Q: What does DFT-HSE06 give for monoclinic Al5IrHf2 (C2/m, #12)?
A: The bulk modulus K is 128 GPa.

Q: What does DFT-HSE06 give for rhombohedral NbCuO3 (R-3, #148)?
A: The theoretical Eg (direct) is 2.378 eV.
Experimentally, NbCuO3 (C2/m) has a smallest direct gap of 2.09 eV (powder, diffuse reflectance).

Task: estimate the DFT-r2SCAN result for orthorhombic H3GaNF3 (Aem2, #39) (+1.5% biaxial strain in the (010) plane) (remark: doubtful).
Answer: hole effective mass mh* harmonically averaged over directions 4.646 m₀

Task: estimate the DFT-PBEsol result for trigonal PdCo9Fe2 (P3m1, #156) (-2% uniaxial strain along [0001]).
Answer: unit-cell edge length a 2.511 Å, cell parameter along the c axis 23.77 Å, calculated density 9.579 g/cm^3, average nearest-neighbor distance 2.420 Å, shortest Pd–neighbor distance in the first coordination shell 2.511 Å and longest Pd bond length in the first coordination shell 2.622 Å

Q: What does SCAN give for 9R-BaSiO3 (+1.5% biaxial strain in the (0001) plane, other dimensions held)?
A: The hole effective mass mh* harmonically averaged over directions is 1.867 m₀.

Q: What does MACE-MPA-0 (machine-learned potential) give for tetragonal Cd5TaSc4 (P4/mmm, #123)?
A: The elastic tensor component C11 is 69.72 GPa, the elastic tensor component C12 is 75.28 GPa, the elastic tensor component C13 is 65.93 GPa, the elastic tensor component C33 is 92.07 GPa and the elastic tensor component C44 is 64.09 GPa.

Q: What does PET-OMat-S (machine-learned potential) give for monoclinic Pd4Fe3 (C2/m, #12)?
A: The bulk modulus K is 143 GPa.

Q: What does GFN1-xTB (tight binding) give for monoclinic Si3C4 (C2/m, #12)?
A: The volume per atom is 10.6 A^3/atom.

Task: estimate the HISS result for tetragonal Mo2W5Nb (I4/mmm, #139).
Answer: DOS within ~0.4 eV of EF 0.292 states/eV per atom

Q: What does DFT-PBEsol give for orthorhombic Pd2Sc2Ge3 (Cmcm, #63) (on the lattice of Sc2Ni2Ge3)?
A: The theoretical band gap is 0.00 eV.

Q: What does rev-vdW-DF2 give for triclinic N (P-1, #2) (-0.75% uniaxial strain along [010]) (remark: doubtful)?
A: The hole effective mass mh* harmonically averaged over directions is 5.018 m₀.

Q: What does DFT-PBEsol give for Fe3Ir2Ni5 (P3m1)?
A: The volume per atom is 11.6 A^3/atom.

Q: What does HISS give for cubic ZrB12 (Fm-3m, #225) (remark: without LO-TO splitting)?
A: The highest-frequency Γ mode without LO–TO splitting is 1158 cm^-1.
In experiments on it, the highest zone-centre phonon is 1090 cm⁻¹ (single crystal, polarised Raman scattering).

Task: estimate the PET-OMat-S (machine-learned potential) result for BaVMnP2 (I-4m2) (remark: without LO-TO splitting).
Answer: highest-frequency Γ mode without LO–TO splitting 365 cm^-1

Task: estimate the HSEsol result for cubic W2NbTa (Fm-3m, #225).
Answer: theoretical band gap 0.00 eV

Q: What does MACE-MPA-0 (machine-learned potential) give for monoclinic PbGe2Si3N8 (Pm, #6) (remark: without LO-TO splitting)?
A: The highest-frequency Γ mode without LO–TO splitting is 855 cm^-1.

Task: estimate the DFT-HSE06 result for Zn6TeS5 (P31m).
Answer: theoretical band gap 2.96 eV

Task: estimate the PBEsol+D3(BJ) result for triclinic C26H26Br2N2Te3 (P-1, #2) (remark: doubtful).
Answer: CBM effective mass 1.57 m₀

Task: estimate the DFT-r2SCAN result for Pb7Se6Te (C2/m) (remark: doubtful).
Answer: hole effective mass mh* harmonically averaged over directions 0.141 m₀

Q: What does PET-OMat-S (machine-learned potential) give for orthorhombic Ni2Pt2CoMo3 (Pmmm, #47)?
A: The volume per atom is 13.7 A^3/atom.

Task: estimate the DFT-HSE06 result for cubic CS2 (Pa-3, #205) (remark: doubtful: it includes the strain energy of another functional's geometry).
Answer: formation energy 1.90 eV atom⁻¹

Task: estimate the DFT-HSE06 result for Al6MoO12 (R-3).
Answer: theoretical band gap 3.72 eV

Task: estimate the PET-MAD-S 1.6 (machine-learned potential) result for triclinic Ga2CaSr2P4 (P1, #1) (+0.5% uniaxial strain along [100]).
Answer: volume per atom 24.1 A^3/atom

Task: estimate the rVV10 result for monoclinic C14H24Si2 (C2/m, #12) (at 1.5 GPa) (remark: doubtful).
Answer: hole effective mass mh* harmonically averaged over directions 2.285 m₀